First-principles data

Mg₃Li₂Ge₂Se₈ (space group P2₁/m) was studied in DFT-r2SCAN, where its total magnetic moment per atom equals 0.0 μ_B/atom. Within r2SCAN+U, interstitial O in Sr3FeGaO6 (space group Cmmm) is found to have a single-atom oxygen binding energy in the host of 0.65 eV, a volume occupied by a single inserted O atom of -0.6 Å³, a change in total cell magnetisation on addition of one oxygen atom of 0.00 μB and an unsigned volume change induced by one extra oxygen atom of 0.6 Å³. Within r2SCAN+U, MgMn3Mo4O16 (space group P2) is found to have a total magnetic moment per atom of 0.2 μ_B/atom. Within r2SCAN+rVV10, the BiZrTh(001) surface (space group C2/m) is found to have a γ_surf of 0.9 J m⁻². Ca₈Sr₃Ba₅Si₈ (space group P4mm) was studied in DFT-HSE06, where its computed direct gap Eg^dir equals 0.64 eV and its computed Eg (with SOC) equals 0.62 eV. AuMgCaI₅ (space group C2/m) (ion: Mn2+) was studied in a hybrid's calculation of manganese's light (HSE06 ΔSCF on r2SCAN+U's structure, scaled to measurement), where its Eem(Mn²⁺) equals 1.87 eV. NbZrBa₂O₆ (space group R3̄) was studied in DFT-r2SCAN, where its density equals 6.07 g/cc, its signed distance to the hull of all other phases (positive above) equals 98 meV atom⁻¹ and its cohesive energy equals 6.58 eV per atom. Within DFT-r2SCAN, the (001) surface of AgAuSe (space group C2/m) is found to have a γ_surf of 0.2 J m⁻². BeMg₃S₄ (space group Pmn2₁) was studied in DFT-HSE06, where its computed direct gap Eg^dir equals 4.75 eV, its density equals 2.14 g/cc and its signed distance to the hull of all other phases (positive above) equals 44 meV atom⁻¹. Within DFT-r2SCAN, Os₁₂CsSi₁₀As₂ (space group P4/mmm) is found to have a formation energy of -0.3 eV per atom. Within RPBE, the (110) surface of Er2Pt9Ga3 (space group Cmcm) is found to have a DFT (RPBE) adsorption energy for O* of 0.43 eV, a RPBE Ead(CO) of -1.27 eV and a relative adsorption energy Ead(O) − Ead(CO) at the RPBE level of 1.70 eV. Within DFT-r2SCAN, VAsO₄ (space group P2₁3) is found to have a cell volume per atom of 15 Å³/atom. When AgSrAs (P63/mmc) is measured, the volume is 24.55 Å³/atom (diffraction). Within DFT-r2SCAN, AgSrAs (space group P6₃/mmc) is found to have a cell volume per atom of 25 Å³/atom. Within r2SCAN+rVV10, Ti₂PbO₆ (space group C2/m) is found to have a bulk elastic modulus of 163 GPa. Within DFT-HSE06, PbGeO₄ (space group I4₁/a) is found to have a computed electronic band gap of 1.2 eV. the VAcO₃(010) surface (space group C2/c) was studied in DFT-r2SCAN, where its γ_surf equals 1.4 J m⁻². Y₂GeO₄S (space group Pbcm) was studied in DFT-HSE06, where its computed direct gap Eg^dir equals 3.38 eV, its computed Eg (with SOC) equals 3.38 eV, its density equals 4.95 g/cc and its signed distance to the hull of all other phases (positive above) equals 72 meV atom⁻¹. The (010) surface of LiCu3MgSi2S7 (space group Cc) was studied in DFT-r2SCAN, where its E_vac − E_VBM equals 4.3 eV. the Fe₂AgF₇(110) surface (space group P1̄) was studied in DFT-r2SCAN, where its γ_surf equals 0.5 J m⁻². Within r2SCAN+rVV10, the SF₈(101̄) surface (space group P1̄) is found to have a γ_surf of 0.1 J m⁻². Within DFT-r2SCAN, the HfCdCaS₄(110) surface (space group P4₁22) is found to have an E_vac − E_VBM of 6.0 eV. wurtzite-derived MoZn₃N₄ was studied in DFT-HSE06, where its computed direct gap Eg^dir equals 3.56 eV. TiGe₂Si₉N₁₆ (space group Pm) was studied in DFT-r2SCAN, where its density equals 3.62 g/cc, its signed distance to the hull of all other phases (positive above) equals 44 meV atom⁻¹ and its cohesive energy equals 5.77 eV per atom. ZnCaCs₂Cl₆ (space group Fm3̄m) was studied in r2SCAN+rVV10, where its G equals 18 GPa and its Young's modulus (Y) equals 47 GPa. Mo₃K₆RbO₁₃ (space group P1̄) was studied in r2SCAN+U (remark: the magnetic order is undecided), where its total magnetic moment per atom equals 0.0 μ_B/atom. Tl₂GdCa (space group Amm2) was studied in DFT-r2SCAN, where its formation energy equals -0.4 eV per atom. the La₅NSe₄(001) surface (space group I4/m) was studied in DFT-r2SCAN, where its γ_surf equals 0.5 J m⁻². the RuPtP₈F₂₄(010) surface (space group Amm2) was studied in r2SCAN+rVV10, where its γ_surf equals 0.1 J m⁻². LiCuO2 (space group Pnma) was studied in PBE0, where its cell volume per atom equals 12 Å³/atom. Within DFT-r2SCAN, Sc24Mg8B32F3 (space group P3m1) is found to have a bulk elastic modulus of 111 GPa. Hf₇NaSi₇Te₇ (space group C2/c) was studied in DFT-r2SCAN, where its cell volume per atom equals 25 Å³/atom. Zn₃Hg₃Se₄S₂ (space group I4̄2d) was studied in r2SCAN+rVV10, where its formation energy equals -0.5 eV per atom.